Simulation summary

compound  space group  case  functional  remark  result  observed
NiCa₂O₄  I4/mmm  spin-polarized, FM  mBEEF  doubtful: it includes the strain energy of another functional's geometry  enthalpy of formation -2.24 eV/atom  -
hcp Sn  P63/mmc  -  r2SCAN  without LO-TO splitting  highest phonon wavenumber at q = 0 (without LO–TO splitting) 90 1/cm  Sn (beta-Sn, body-centred tetragonal, I41/amd): highest zone-centre phonon 125.1 cm⁻¹ (300 K, Raman scattering)
NiAlNa₂O₄  P2/m  pressure: 2 GPa  PBEsol  not the ground state  maximum atom-resolved spin moment 0.760 μB  -
AlB2-type VB₂  P6/mmm  -  r2SCAN  without LO-TO splitting  highest phonon wavenumber at q = 0 (without LO–TO splitting) 938 1/cm  -
Cu₂SiSe₃  Cc  +2.25% (010) biaxial strain, out-of-plane dimension fixed  PBEsol  -  calculated band-gap energy 0.19 eV  -
Zn₄Au₄Sr₅BaAs₈  C2/m  pressure: 1.5 GPa  SevenNet-0 (machine-learned potential)  -  volume 24.4 Å³ per atom  -
CH7N7O4  Pc  -  HSE06+D3(BJ)  doubtful  hole effective mass mh* harmonically averaged over directions 4.480 m₀  -
SnTi₂  P6₃/mmc  uniaxial strain ε = +3% along [112̄0]  HSE06  -  volume 18.2 Å³ per atom  unstrained SnTi2 (P63/mmc): volume 17.81 Å³/atom (diffraction)